Al$_2$Ga$_2$P$_3$As in Pm, under 1 GPa pressure / GGA-PBEsol / volume: 21 Å3/atom
FePtNi$_2$ in Pmmm / PET-OMat-S (machine-learned potential) / volume: 12 Å3/atom
Mg2CdZnO4 in P4/mmm / DFT-LDA / volume: 10 Å3/atom
InCu$_7$O$_4$ in C2/m, -2% (100) biaxial strain / MACE-MPA-0 (machine-learned potential) / volume: 14 Å3/atom
cubic potassium hexafluorosilicate / GGA-PBE / volume: 16 Å3/atom; vs experiment: volume = 14.99 Å³/atom (diffraction)
YScB$_2$O$_6$ in R$\bar{3}$, +1% (0001) biaxial strain / DFT-LDA / volume: 11 Å3/atom
Zn$_2$GeP$_2$Cl$_2$ in C2 / PET-OMat-S+D3(BJ) (machine-learned potential) / volume: 22 Å3/atom
delafossite PtCoO$_2$, -3% axial strain in the [11$\bar{2}$0] direction / r²SCAN / volume: 10 Å3/atom
SnGeSe$_4$ in P2/m / DFT-LDA / volume: 23 Å3/atom
TlCu$_3$O$_2$ in R$\bar{3}$m / GGA-PBEsol / volume: 16 Å3/atom
LaVSe$_4$ in P$\bar{6}$m2 / r2SCAN+rVV10 / volume: 26 Å3/atom
Hg4SSe2Te in Pm / PET-OMat-S (machine-learned potential) / volume: 31 Å3/atom